Simulation summary

CuInTiSe3 (P21/m, monoclinic) was studied in r²SCAN, where its shear modulus equals 18.5 GPa, its E-modulus equals 47.4 GPa, its Poisson ratio (ν) equals 0.29, its theoretical density equals 5.69 g/cm³, its K equals 34.5 GPa and its AU equals 3.1.
RuAgZn2 (P4/mmm) was studied in r²SCAN, where its shear modulus equals 70.2 GPa, its E-modulus equals 184 GPa, its Poisson ratio (ν) equals 0.31, its theoretical density equals 9.96 g/cm³, its K equals 160 GPa and its AU equals 0.95.
CsMnBi (P4/nmm, tetragonal) was studied in r²SCAN+rVV10, where its shear modulus equals 11.5 GPa, its E-modulus equals 29.1 GPa, its Poisson ratio (ν) equals 0.26, its theoretical density equals 6.25 g/cm³, its K equals 20.1 GPa and its AU equals 1.5.
Within r²SCAN+U, FeRu2O6 (P42/mnm) is found to have a shear modulus of 99.1 GPa, an E-modulus of 260 GPa, a Poisson ratio (ν) of 0.31, a theoretical density of 6.21 g/cm³, a K of 229 GPa and an AU of 2.0.
V2B (I4/mcm) was studied in r²SCAN, where its shear modulus equals 208 GPa, its E-modulus equals 490 GPa, its Poisson ratio (ν) equals 0.18, its theoretical density equals 6.00 g/cm³, its K equals 255 GPa and its AU equals 0.13.
Within r²SCAN+U, cubic perovskite SrFeO3 is found to have a shear modulus of 102 GPa, an E-modulus of 255 GPa, a Poisson ratio (ν) of 0.24, a theoretical density of 5.57 g/cm³, a K of 165 GPa and an AU of 0.06. Measurements on SrFeO3 (Pm-3m) find a density of 5.488 g/cm³ (perovskite, from unit-cell volume) and a bulk modulus of 146 GPa.
Sr2MnSbO6 (I4/m, tetragonal) was studied in r²SCAN+U, where its shear modulus equals 78.1 GPa, its E-modulus equals 200 GPa, its Poisson ratio (ν) equals 0.28, its theoretical density equals 5.95 g/cm³, its K equals 148 GPa and its AU equals 0.30.
ScNi3P2 (C2/m, monoclinic) was studied in r²SCAN, where its shear modulus equals 84.2 GPa, its E-modulus equals 219 GPa, its Poisson ratio (ν) equals 0.30, its theoretical density equals 6.27 g/cm³, its K equals 181 GPa and its AU equals 0.17.
Within r²SCAN, Zr4C2SbSe (P-6m2, hexagonal) is found to have a shear modulus of 77.2 GPa, an E-modulus of 198 GPa, a Poisson ratio (ν) of 0.28, a theoretical density of 7.08 g/cm³, a K of 151 GPa and an AU of 0.71.
Within r²SCAN, LaY2Sn7 (Cmmm, orthorhombic) is found to have a shear modulus of 34.9 GPa, an E-modulus of 87.9 GPa, a Poisson ratio (ν) of 0.26, a theoretical density of 7.08 g/cm³, a K of 60.5 GPa and an AU of 0.51.
Within r²SCAN+rVV10, MgP4O6Cl10 (P-1, triclinic) is found to have a shear modulus of 4.7 GPa, an E-modulus of 12.3 GPa, a Poisson ratio (ν) of 0.30, a theoretical density of 2.13 g/cm³, a K of 9.5 GPa and an AU of 2.6. Experiment gives it a density of 2.04 g/cm³ (single crystal, X-ray density, X-ray diffraction).
MgPt5Sb (P4/mmm) was studied in r²SCAN, where its shear modulus equals 73.8 GPa, its E-modulus equals 196 GPa, its Poisson ratio (ν) equals 0.33, its theoretical density equals 15.7 g/cm³, its K equals 189 GPa and its AU equals 0.35.
Hf6InBi (Pm-3, cubic) was studied in r²SCAN, where its shear modulus equals 33.0 GPa, its E-modulus equals 90.2 GPa, its Poisson ratio (ν) equals 0.36, its theoretical density equals 13.2 g/cm³, its K equals 111 GPa and its AU equals 4.1.
Within r²SCAN+rVV10, Cs2HgI4 (P21/m, monoclinic) is found to have a shear modulus of 4.0 GPa, an E-modulus of 10.6 GPa, a Poisson ratio (ν) of 0.34, a theoretical density of 4.90 g/cm³, a K of 10.6 GPa and an AU of 4.6.
Within r²SCAN+rVV10, La4Bi2AsP (P2/m, monoclinic) is found to have a shear modulus of 36.5 GPa, an E-modulus of 91.7 GPa, a Poisson ratio (ν) of 0.26, a theoretical density of 6.96 g/cm³, a K of 62.7 GPa and an AU of 1.1.
Sr3Mg4Ag4 (Immm, orthorhombic) was studied in r²SCAN, where its shear modulus equals 15.9 GPa, its E-modulus equals 41.9 GPa, its Poisson ratio (ν) equals 0.32, its theoretical density equals 4.52 g/cm³, its K equals 37.9 GPa and its AU equals 1.2.
BaPtIn (C2/m, monoclinic) was studied in r²SCAN, where its shear modulus equals 17.0 GPa, its E-modulus equals 44.2 GPa, its Poisson ratio (ν) equals 0.30, its theoretical density equals 8.46 g/cm³, its K equals 34.5 GPa and its AU equals 2.0.
Within r²SCAN, Zr2MnPd9 (P4/mmm, tetragonal) is found to have a shear modulus of 77.1 GPa, an E-modulus of 202 GPa, a Poisson ratio (ν) of 0.31, a theoretical density of 10.6 g/cm³, a K of 174 GPa and an AU of 0.46.
Within r²SCAN, BaLaCuRuO6 (P1, triclinic) is found to have a shear modulus of 57.5 GPa, an E-modulus of 153 GPa, a Poisson ratio (ν) of 0.33, a theoretical density of 7.02 g/cm³, a K of 144 GPa and an AU of 0.29.
La8RuZn2 (C2/m) was studied in r²SCAN, where its shear modulus equals 11.4 GPa, its E-modulus equals 30.3 GPa, its Poisson ratio (ν) equals 0.33, its theoretical density equals 6.55 g/cm³, its K equals 27.3 GPa and its AU equals 1.8.
LaCo2Sb2 (P4/nmm, tetragonal) was studied in r²SCAN, where its shear modulus equals 49.3 GPa, its E-modulus equals 128 GPa, its Poisson ratio (ν) equals 0.30, its theoretical density equals 8.34 g/cm³, its K equals 107 GPa and its AU equals 0.04.
Zr2MnAg (P4/mmm) was studied in r²SCAN, where its shear modulus equals 42.1 GPa, its E-modulus equals 110 GPa, its Poisson ratio (ν) equals 0.31, its theoretical density equals 7.40 g/cm³, its K equals 94.3 GPa and its AU equals 1.2.
MgPt5Zn2 (I4/mmm, tetragonal) was studied in r²SCAN, where its shear modulus equals 68.9 GPa, its E-modulus equals 185 GPa, its Poisson ratio (ν) equals 0.34, its theoretical density equals 15.9 g/cm³, its K equals 199 GPa and its AU equals 0.86.
NpAsS (P21/m, monoclinic) was studied in r²SCAN, where its shear modulus equals 54.6 GPa, its E-modulus equals 132 GPa, its Poisson ratio (ν) equals 0.21, its theoretical density equals 8.70 g/cm³, its K equals 75.1 GPa and its AU equals 0.39.